DFT results

- Ag2Nb2SeS5 (Cm, #8), under 3 GPa pressure: MACE-MPA-0 (machine-learned potential) volume 19.1 Å³/atom
- HgMoF6 (P63/mmc): vdW-DF2 volume 18.9 Å³/atom
- Be4Mg2SeTe5 (Cm, #8): PET-OMAD-S (machine-learned potential) volume 24.5 Å³/atom
- Sr2Pd3CuBi4 (P-4m2, #115), under uniaxial strain of -1.6% in the [100] direction: r2SCAN volume 25.3 Å³/atom
- C3Se8 (P-1, #2), under 1 GPa pressure: HSE06+D3 volume 23.2 Å³/atom
- Nb2NiPt (P2/m, #10), -0.75% (001) biaxial strain: PBEsol volume 14.8 Å³/atom
- ZrNbC (P-3m1, #164), under 10 GPa pressure: PBEsol volume 14.3 Å³/atom
- MgInBr3 (Pnma): PBEsol volume 27.7 Å³/atom [lab value: volume = 28.69 Å³/atom (diffraction)]
- Ga4NP2As (P3m1, #156): optPBE-vdW volume 19.4 Å³/atom
- tetragonal CaTiO3, -4.5% (001) biaxial strain: PBEsol volume 10.4 Å³/atom [lab value: unstrained CaTiO3 (I4/mcm): volume = 11.76 Å³/atom (298 K, diffraction)]
- Pt2SnGeSe2 (P21, #4), -1.5% (001) biaxial strain: MACE-MPA-0 (machine-learned potential) volume 19.8 Å³/atom
- Cu7Cd (Fm-3m), +1.5% uniaxial strain along [001]: r2SCAN volume 12.6 Å³/atom